Computed values

With RPBE, we obtain for ZrFeAs (No. 189) (compare: mixture) a V_RPBE of 16.10 A^3/atom, a RPBE formation energy of -0.698 eV per atom and a maximum local magnetic moment (RPBE) of 1.92 μB.

With RPBE, we obtain for Ir2Si (Pnma) (compare: mixture) a V_RPBE of 13.91 A^3/atom and a RPBE formation energy of -0.452 eV per atom.

With RPBE, we obtain for CaSn3 (No. 221) (compare: mixture) a V_RPBE of 28.25 A^3/atom and a RPBE formation energy of -0.338 eV per atom. When it is measured, the volume is 26.49 Å³/atom (diffraction) and the formation enthalpy is -180 kJ/mol, or -0.466 eV per atom (give or take 0.044, at 298 K).

Calculations on Lu4Pd3 (No. 139) (compare: mixture) with RPBE yield a V_RPBE of 22.76 A^3/atom and a RPBE formation energy of -0.753 eV per atom.

Calculations on Na3POS3 (No. 160) (compare: structure) with RPBE yield a V_RPBE of 21.28 A^3/atom and a RPBE formation energy of -1.146 eV per atom. Measurements on Na3POS3 (Cmc21) find a volume of 20.36 Å³/atom (diffraction).

Calculations on NbIrGe (No. 62) (compare: structure) with RPBE yield a V_RPBE of 16.09 A^3/atom and a RPBE formation energy of -0.508 eV per atom. As measured, it has a volume of 15.52 Å³/atom (diffraction).

With RPBE, we obtain for Pt2In3 (No. 164) (compare: mixture) a V_RPBE of 21.31 A^3/atom and a RPBE formation energy of -0.455 eV per atom.

With RPBE, we obtain for Ag3Te2 (No. 129) (compare: mixture) a V_RPBE of 32.55 A^3/atom and a RPBE formation energy of -0.037 eV per atom.

Calculations on ScCu2GeSi (No. 129) (compare: mixture) with RPBE yield a V_RPBE of 15.83 A^3/atom and a RPBE formation energy of -0.407 eV per atom.

Calculations on LaCuC (No. 131) (compare: mixture) with RPBE yield a V_RPBE of 18.70 A^3/atom and a RPBE formation energy of -0.039 eV per atom.

With RPBE, we obtain for KVO3·H2O (No. 33) (compare: mixture) a V_RPBE of 14.60 A^3/atom and a RPBE formation energy of -1.743 eV per atom.

Calculations on InTiAsO6 (P312) (compare: mixture) with RPBE yield a V_RPBE of 11.56 A^3/atom and a RPBE formation energy of -1.701 eV per atom.

With RPBE, we obtain for VOF3 (No. 9) (compare: structure) a V_RPBE of 25.81 A^3/atom and a RPBE formation energy of -2.676 eV per atom. Measurements on VOF3 (P21/c) find a volume of 13.02 Å³/atom (183 K, diffraction).